First-principles data

Measurements on MnGeO3 (C2/c) find an ordered moment of 4.29 μB (for Mn, 4 K, neutron powder diffraction). At the B1WC level, manganese metagermanate (MnGeO₃) in C2/c (AFM, alternating (001) planes) shows a computed smallest direct gap of 2.305 eV and a largest spin moment on one atom of 4.549 μB.

According to evGW0@r2SCAN, Ca3HfSnO7 in I4mm has a computed smallest direct gap of 5.621 eV.

According to vdW-DF, AuBa₂Se₂Br in R-3m has a computed smallest direct gap of 2.645 eV.

At the rVV10 level, CH₃SiNO in Pnma (at 6 GPa) shows a computed smallest direct gap of 5.031 eV.

According to HSEsol, SbIn₃Se₆ in P2₁/m has a computed smallest direct gap of 1.625 eV.

At the HSE06+D3 level, arsenic trichloride (AsCl₃) in R-3 (at 8 GPa) shows a computed smallest direct gap of 4.320 eV.

According to HSE06, Zr₂HfGeO₈ in I4/mmm has a computed smallest direct gap of 1.126 eV and a median energy of the optical transitions of 9.338 eV.

Experimentally, NbO2 (I41/a) has a shear modulus of 97.7 GPa (tetragonal, 298 K, Hill average from single-crystal constants, ultrasonic pulse), a C11 of 433 GPa (295 K, ultrasonic velocities), a C12 of 93 GPa (295 K, ultrasonic velocities) and a C13 of 171 GPa (single crystal, 293 K). At the HISS level, alpha-NbO2 in I41/a shows a computed smallest direct gap of 1.970 eV, a shear modulus (Hill average) of 112.8 GPa, a Young's modulus (Hill average) of 296.1 GPa, an elastic constant C11 of 500.5 GPa, an elastic constant C12 of 91.30 GPa and an elastic constant C13 of 183.5 GPa.

According to HSE06, β-BBO has a computed smallest direct gap of 6.679 eV.

According to DD-RSH-CAM, LaAlF6 in Fm-3m (+2% uniaxial strain along [110]) has a computed smallest direct gap of 14.05 eV.

According to DD-RSH-CAM, C₄H₈N₂O₄ in C2/m has a computed smallest direct gap of 7.262 eV.

Experiment gives YTaO4 (C2/c) an optical gap of 5.0 eV (single crystal, absorption edge from Tauc plots of polarized transmittance). At the r2SCAN level, M'-yttrium tantalate in P2/c shows a computed smallest direct gap of 4.925 eV.